{"formula": "Pt₃GaO₈", "sg": "R3̄m", "case": "Si dopant on a Ga site (Si_Ga), 1 of 4 replaced", "xc": "r2SCAN+D3(BJ)", "unit-cell parameter a [Å]": 6.106, "cell parameter along the c axis [Å]": 12.93, "average distance from the dopant site to its 6 nearest neighbors [Å]": 1.830, "relative variation of the volume per atom [%]": -0.799}
{"formula": "PdNi₂InSb", "sg": "P3m1", "case": "(112̄0) facet, 6.3 Å thick layer", "xc": "r2SCAN+rVV10", "surface formation energy [J/m2]": 1.36}
{"formula": "In₃Se₄", "sg": "R3̄m", "xc": "LDA", "mean atomic volume [A^3/atom]": 24.2}
{"formula": "Sc₅ZrRh₆", "sg": "Cmmm", "case": "(010) facet, 20.2 Å thick layer", "xc": "r2SCAN", "DOS near E_F (about ±0.2 eV) [states/eV per atom]": 0.547}
{"formula": "MgCd₂Zn₄O₇", "sg": "Cm", "case": "neutral vacancy on the Cd sublattice (V_Cd) (site 2 of 2), 42-atom simulation cell", "xc": "BEEF-vdW", "calculated width of the largest electronic gap close to E_F [eV]": 1.116, "calculated HOMO-LUMO energy gap ΔE_HL [eV]": 0.000}
{"formula": "ordered Hf₀.₅Ti₀.₅SSe", "sg": "Pm", "case": "two-dimensional structure, 3-layer-thick film", "xc": "rVV10", "work function Φ [eV]": 5.65}
{"formula": "AmI₂", "sg": "P2₁/c", "xc": "r2SCAN", "remark": "doubtful: it includes the strain energy of another functional's geometry", "formation energy [eV per atom]": -1.73}
{"formula": "SrPt₄B", "sg": "P6/mmm", "case": "neutral vacancy on the Pt sublattice (V_Pt) (6-fold site), 36-atom simulation cell", "xc": "r2SCAN", "DOS near E_F (about ±0.4 eV) [states/eV per atom]": 0.453}
{"formula": "ZnO", "sg": "I4cm", "xc": "SevenNet-l3i5 (machine-learned potential)", "mean atomic volume [A^3/atom]": 13.9, "observed": "ZnO (P63mc): volume = 11.90 Å³/atom (293 K, diffraction)"}
{"formula": "MgV2O4", "sg": "I41/amd", "xc": "HSE06", "DOS near E_F (about ±0.4 eV) [states/eV per atom]": 0.000, "maximum local spin moment [Bohr magnetons]": 1.636, "observed": "ordered moment = 0.7 μB (for V, neutron diffraction)"}
{"formula": "Pt₄PdCu₄", "sg": "I4/mmm", "xc": "r2SCAN", "mean atomic volume [A^3/atom]": 13.7}
{"formula": "Rb₂PtTe₂", "sg": "Immm", "xc": "r2SCAN+SOC", "mean atomic volume [A^3/atom]": 35.4}
{"formula": "CoNi₂", "sg": "P3̄m1", "case": "(0001) facet, 12.0 Å thick layer", "xc": "PBEsol", "surface formation energy [J/m2]": 2.22}
{"formula": "Sc2Ni3Si", "sg": "P63/mmc", "case": "neutral Sc vacancy, 36-atom cell, from the pure elements", "xc": "r2SCAN", "E_form [eV]": 2.12}
{"formula": "TiCoPtAl", "sg": "I4̄m2", "xc": "mBEEF", "remark": "doubtful: the average over energy may be far from the value at the Fermi level itself, and can even change the other way", "DOS near E_F (about ±0.4 eV) [states/eV per atom]": 0.462}
{"formula": "Ta₄Ga₂N", "sg": "Pbam", "xc": "PET-MAD-S 1.6 (machine-learned potential)", "remark": "without LO-TO splitting", "top zone-centre optical mode [cm-1]": 536}